Calculated properties

Q: What does DFT (PBEsol) give for ScPtAgIn intermetallic in F-43m (remark: doubtful: two programs disagree under PBEsol)?
A: The λ is 0.518.

Q: What does mTASK give for Ba2AuAs in Fm-3m?
A: The computed band gap is 1.49 eV.

Task: estimate the GFN1-xTB (tight binding) result for ordered Al<sub>0.5</sub>Ga<sub>0.5</sub>P in P-4m2 (4 + 4 superlattice).
Answer: cell volume per atom 21.9 Å3/atom

Task: estimate the DFT (r2SCAN) result for MnCoNi<sub>4</sub> intermetallic in Pmm2 (at 5 GPa).
Answer: DOS within ~0.2 eV of E<sub>F</sub> 0.824 states/eV per atom, DOS spin polarization near E<sub>F</sub> -63.81 % and max. atomic spin moment m<sub>s</sub> 3.590 μB

Q: What does rigid-ion Morse (force field) give for MgZnO2 in R3m (+3.6% biaxial strain in the (10-10) plane)?
A: The cell volume per atom is 12.2 Å3/atom.

When ZnSe (zincblende, F-43m) is measured, the highest zone-centre phonon is 207 cm⁻¹ (Raman scattering).
Q: What does DFT (r2SCAN) give for ZnSe (zinc selenide) in P3m1 (remark: without LO-TO splitting)?
A: The ω<sub>max</sub>(Γ) is 246 cm-1.

Q: What does hybrid DFT (HSE06) give for NaCa<sub>2</sub>TaO<sub>5</sub> (sodium calcium tantalum oxide) in Immm?
A: The lowest optical phonon frequency at Γ (imaginary shown as negative) is -106.6 cm-1.

Task: estimate the PET-OMAD-S (machine-learned potential) result for Sc2Se3 in R-3.
Answer: lowest optical phonon frequency at Γ (imaginary shown as negative) 93.78 cm-1, κ<sub>l</sub>,avg (300 K) 3.292 W m⁻¹ K⁻¹, 300 K lattice thermal conductivity (LTC) transverse to the c axis 3.614 W m⁻¹ K⁻¹, κ<sub>ph</sub> ∥ c at 300 K 2.648 W m⁻¹ K⁻¹ and direction-averaged lattice contribution to the thermal conductivity at 300 K with every element isotopically pure 3.328 W m⁻¹ K⁻¹

Task: estimate the DFT (PBEsol) result for Mg<sub>2</sub>RuGa<sub>3</sub> intermetallic in R-3m (-3% biaxial strain in the (0001) plane, other dimensions held).
Answer: lowest optical phonon frequency at Γ (imaginary shown as negative) 49.72 cm-1

Q: What does DFT (r2SCAN) give for ordered Ta<sub>0.25</sub>Nb<sub>0.75</sub>B in Cm?
A: The density is 9.183 g/cc, the nearest-neighbor distance averaged over all atoms is 2.144 Å, the a is 6.586 Å, the b-axis length is 6.327 Å, the lattice parameter c is 4.665 Å and the β (conventional cell) is 110.7 °.

Task: estimate the MS-B86bl result for RhLiCu4 in F-43m.
Answer: DOS within ~0.2 eV of E<sub>F</sub> 0.371 states/eV per atom

Q: What does DFT (PBEsol) give for Ti3C2 in R-3c?
A: The cell volume per atom is 11.7 Å3/atom.

Q: What does hybrid DFT (HSE06) give for ScCoIr<sub>2</sub>B<sub>2</sub> (scandium cobalt iridium boride) in Cccm (-1% biaxial strain in the (010) plane)?
A: The computed band gap is 0.00 eV.

Task: estimate the MS2 result for SbNO in Cc (+1% biaxial strain in the (001) plane).
Answer: cell volume per atom 20.1 Å3/atom

Task: estimate the DFT (r2SCAN) result for TiAg<sub>2</sub>Al intermetallic in Fm-3m.
Answer: a 6.405 Å, density 7.345 g/cc and nearest-neighbor distance averaged over all atoms 2.773 Å

Q: What does PET-OMat-S (machine-learned potential) give for Sc<sub>2</sub>N (scandium nitride) in R-3m?
A: The cell volume per atom is 16.2 Å3/atom.

Q: What does DFT-LDA give for In<sub>2</sub>C<sub>3</sub> (indium carbide) in C2/m?
A: The DOS within ~0.2 eV of E<sub>F</sub> is 0.113 states/eV per atom.

Q: What does SOGGA11 give for Zr<sub>5</sub>Al intermetallic in Cmmm (on the lattice of Zr5In) (remark: doubtful: the average over energy may be far from the value at the Fermi level itself, and can even change the other way)?
A: The DOS within ~0.2 eV of E<sub>F</sub> is 1.214 states/eV per atom.

Q: What does hybrid DFT (HSE06) give for CdBe<sub>3</sub>SeTe<sub>3</sub> in R3m (at 2 GPa)?
A: The computed smallest direct gap is 2.845 eV.

Q: What does DFT (PBEsol) give for Cs<sub>2</sub>CaH<sub>2</sub>F<sub>2</sub> in I4/mmm?
A: The total (electronic + ionic) dielectric constant is 8.5.

Task: estimate the DFT (PBEsol) result for CoGeN<sub>2</sub> in P6<sub>3</sub>/mmc (remark: without LO-TO splitting).
Answer: ω<sub>max</sub>(Γ) 704 cm-1

Task: estimate the hybrid DFT (HSE06) result for Cl6 In2 La1 Na1 in R3.
Answer: cell volume per atom 32.9 Å3/atom

Q: What does r²SCANh give for LiTaIrAl in F-43m (+4.5% biaxial strain in the (001) plane, other dimensions held)?
A: The computed band gap is 1.05 eV.

Task: estimate the MACE-MPA-0 (machine-learned potential) result for YNiGe (yttrium nickel germanide) in P4/nmm.
Answer: formation energy -0.74 eV atom⁻¹